Calculations on Ce2Th3O9 (space group I-4m2) with r²SCAN+U yield a cell volume per atom of 16 Å^3/atom.

With r2SCAN, we obtain for A15 Ti3Hg (space group Pm-3n) a cell volume per atom of 17 Å^3/atom. Measurements on Ti3Hg (Pm-3n) find a volume of 17.44 Å³/atom (diffraction).